DFT results

Experiment gives NiSi (Pnma) a work function of 4.84 eV. The (001) surface plane of B20 nickel monosilicide (4.5 Å slab) was studied in PBEsol, where its work function equals 4.71 eV. Measurements on the (110) surface of NiAl (Pm-3m) find a work function of 4.81 eV (CsCl structure (B2), (110) face, photoemission low-energy cutoff). Within LDA, the (110) surface plane of β-nickel monoaluminide (4.1 Å slab) is found to have a work function of 4.86 eV. The (101) surface plane of tetragonal YBa2Cu3O6 (11.1 Å slab) was studied in PBE, where its work function equals 3.75 eV. Within PBEsol, LiLaIn6 (space group P4/mmm) is found to have a density of states within about 0.4 eV of the Fermi level of 0.483 states/eV per atom. Measurements on K2AgAs (C2221) find a volume of 29.86 Å³/atom (diffraction). K2AgAs (space group Cmcm) was studied in revPBE, where its volume equals 32.3 Å³/atom. ordered Hf0.25Zr0.5Ti0.25Si (space group Pm) was studied in r2SCAN+D3(BJ)-ATM, where its density of states within about 0.4 eV of the Fermi level equals 0.304 states/eV per atom. A substitutional P impurity at the Se site (next to 1 Sn and 2 Ti) in TiSnSe4 (space group P2/m) (1/16 substitution) was studied in r2SCAN+D3(BJ), where its lattice constant a equals 5.765 Å, its lattice constant b equals 3.705 Å, its lattice constant c equals 6.724 Å, its mean distance from the doped site to its 3 nearest neighbours equals 2.512 Å and its change in volume per atom equals -1.192 %. A substitutional F impurity at the O site in Cu2O (red copper oxide) (space group Pn-3m) (12.5% F doping) was studied in PBE (remark: doubtful), where its net spin moment of the cell equals 0.171 μB and its largest spin moment on one atom equals 0.008 μB. Within PET-OMAD-S+D3(BJ) (machine-learned potential), ScGa2In3N6 (space group C2/m) is found to have a volume of 11.1 Å³/atom. Within HSE03, the (110) surface plane of YScN2 (space group P4/mmm) (9.5 Å slab) is found to have an electron affinity of 2.68 eV. A substitutional C impurity at the N site (next to 1 In, 3 Sc and 2 Y) in YSc2InN4 (space group I-4m2) (1/16 substitution) was studied in PBE, where its lattice constant a equals 4.693 Å, its lattice constant c equals 9.328 Å, its mean distance from the doped site to its 6 nearest neighbours equals 2.348 Å and its change in volume per atom equals 0.687 %. Within PBEsol, a neutral vacant N site in Zr4Al2CN (space group P-3m1) (pure-element reservoirs, 32-atom supercell) is found to have a defect formation energy of 4.90 eV.